Compound; Symmetry; Case; Method; Remark; me* [m₀]; experimental value
orthorhombic SnHf2SiO8; Cmm2, orthorhombic; biaxially strained by -0.75% in the (010) plane; mBJ; -; 0.58; -
wurtzite InP; P63mc; -; DFT-PBE; -; 0.04; InP (P63mc): electron mass = 0.078 m_e (nanostructure, along c, magneto-photoluminescence up to 29 T)
rhombohedral GaScN2; R-3m, rhombohedral; uniaxial strain ∥ [0001]: +1.5%; DFT-PBEsol; -; 0.50; -
orthorhombic AlGaSc2N4; Imm2, orthorhombic; -; DFT-PBEsol; doubtful; 0.26; -